Computed values

Q: What does HISS give for cubic perovskite CaSnO3 (Pm-3m)?
A: The volume is 12.7 Å³ per atom.
Experiment gives CaSnO3 (Pm-3m) a volume of 10.97 Å³/atom (diffraction).

Task: estimate the PET-OMAD-S (machine-learned potential) result for C3Si2Zr (Imm2) (+3% [010] uniaxial strain).
Answer: lowest optical phonon at the zone centre (negative if imaginary) 178.2 cm⁻¹

Task: estimate the PET-OMAD-S+D3(BJ) (machine-learned potential) result for AsGePZn (Cc).
Answer: bulk modulus 79 GPa

Task: estimate the r²SCAN result for ordered Mg0.6Zn0.4O (I4/mmm) (shear strain of +5.4% between the [001] and [100] directions).
Answer: mean distance to the nearest neighbour 2.098 Å, shortest distance from O to its first shell of neighbours 2.081 Å and longest distance from O to its first shell of neighbours 2.159 Å

Task: estimate the r²SCAN result for ordered VTa0.5Nb0.5C2 (Pmm2).
Answer: density of states within about 0.2 eV of the Fermi level 0.455 states/eV per atom

Task: estimate the GGA-PBEsol result for GaKS2 (I4/mcm).
Answer: lowest optical phonon at the zone centre (negative if imaginary) 90.89 cm⁻¹, mean electronic relative permittivity 4.872, long-wavelength refractive index (mean over directions) 2.207 and birefringence (extraordinary less ordinary index) 0.294

Task: estimate the HISS result for AgGaMg2Te4 (I-42m).
Answer: mean electron mass 0.17 electron masses

Q: What does r²SCAN give for CaSe3 (Cmcm)?
A: The volume is 27.2 Å³ per atom.